Computed values

Q: What does r2SCAN meta-GGA give for chalcopyrite zinc germanium arsenide?
A: The c-axis lattice parameter is 11.206 Å.
When it is measured, a = 5.67, c = 11.14 Å (chalcopyrite).

Task: estimate the r²SCAN+D4 result for CsLu₇Se₁₁ (Cmce, No. 64).
Answer: V/N 28.2 A^3/atom
Experimentally, CsLu7Se11 (Cmce) has a volume of 28.19 Å³/atom (293 K, diffraction).